First-principles data

| Formula | Space group | Case | Theory | Atomic volume [Å3/atom] | observed |
|---|---|---|---|---|---|
| NiTlTe | C2/m | - | PBEsol | 23.6 | - |
| Sc2Cu9Ga | #123 | - | r²SCAN | 13.5 | - |
| ordered Cs0.5K1.5S | #122 | - | PBEsol | 35.4 | - |
| FePSe | #14 | -0.75% uniaxial strain along [001] | PBEsol | 14.1 | - |
| Ta3W2Mo3 | Immm | +2.4% uniaxial strain along [010] | r²SCAN | 16.6 | - |
| Ge2O3H2 | #148 | - | r²SCAN+D3(BJ) | 12.9 | - |
| TlSbF6 | #166 | started as R-3m | r²SCAN | 16.5 | - |
| In6S7 | P21/m | - | r²SCAN | 23.4 | volume 22.86 Å³/atom (diffraction) |